CsCl-type AgCd
functional: RPBE
volume per atom: 20 A^3/atom
observed: volume = 18.46 Å³/atom (diffraction)

P<sub>2</sub>O<sub>3</sub> (space group #227)
functional: LDA
volume per atom: 15 A^3/atom
observed: P2O3 (P21/m): volume = 16.60 Å³/atom (diffraction)